DFT results

| formula | space group | case | method | result | measured |
|---|---|---|---|---|---|
| Li$_{4}$AgCl$_{5}$ | R3m, No. 160 | using the Li$_{4}$AgBr$_{5}$ cell parameters | vdW-DF-C09 | theoretical smallest direct gap 2.705 eV | - |
| TaPtAl | F-43m, No. 216 | - | HLE17 | theoretical smallest direct gap 0.198 eV | - |
| RbC$_{2}$N$_{2}$Br | C2/m, No. 12 | under biaxial strain of -0.75% in the (001) plane | evGW@r2SCAN | theoretical smallest direct gap 9.338 eV | - |
| MgLiCuSnS$_{4}$ | I-4, No. 82 | - | DFT (LDA) | theoretical smallest direct gap 1.046 eV | - |
| Ruddlesden-Popper Sr2TiO4 | I4/mmm | +1.5% shear strain between [100] and [001] | DFT (r2SCAN) | theoretical smallest direct gap 2.575 eV | - |
| Li$_{2}$SnO$_{3}$ | Cmmm, No. 65 | - | DSH | theoretical smallest direct gap 6.045 eV | - |
| PtS2 | P63mc | +0.8% biaxial strain in the (0001) plane | r2SCANh | theoretical smallest direct gap 1.756 eV | - |
| ilmenite-type ZnSnO3 | R-3 | +3.6% uniaxial strain along [0001], other dimensions held | HISS | theoretical smallest direct gap 4.553 eV; energy relative to the unstrained cell 10.23 meV/atom; uniaxial stress, positive in tension 7.752 GPa | unstrained ZnSnO3 (R-3): optical gap 3.7 eV (at an unstated temperature, by optical absorption) |
| wurtzite BAs | - | at 16 GPa | AM05 | theoretical smallest direct gap 2.606 eV | BAs (F-43m) at ambient pressure: smallest direct gap 4.12 eV (298 K, ellipsometry) |
| Fr2SbIBr4 | I4mm | - | r2SCAN+SOC | theoretical smallest direct gap 2.738 eV | - |
| BiInS3 | P21/m | - | PBE0 | theoretical smallest direct gap 2.963 eV | BiInS3 (Pnma): band gap 1.3 eV (film, 500 nm, optical absorption) |
| ordered ZnSn$_{0.5}$Si$_{0.5}$As$_{2}$ | I-42m, No. 121 | at 1.5 GPa | hybrid DFT (HSE06) | theoretical smallest direct gap 0.835 eV | - |
| ordered Mg$_{0.5}$Zn$_{0.5}$O | P-6m2, No. 187 | +2.4% uniaxial strain parallel to [1-100] | hybrid DFT (HSE06) | theoretical smallest direct gap 3.716 eV | Mg0.5Zn0.5O (alloy, P63mc): band gap 4.5 eV (film) |
| ordered In$_{0.25}$Ga$_{0.25}$Al$_{0.5}$P | Cm, No. 8 | under biaxial strain of -1.5% in the (001) plane | DFT-PBEsol | theoretical smallest direct gap 1.577 eV | - |
| GaBNAs | P-6m2 | - | evGW@r2SCAN | theoretical smallest direct gap 0.600 eV | - |
| Ba$_{3}$Sb$_{2}$O$_{8}$ | R-3m, No. 166 | - | DSH | theoretical smallest direct gap 6.460 eV | - |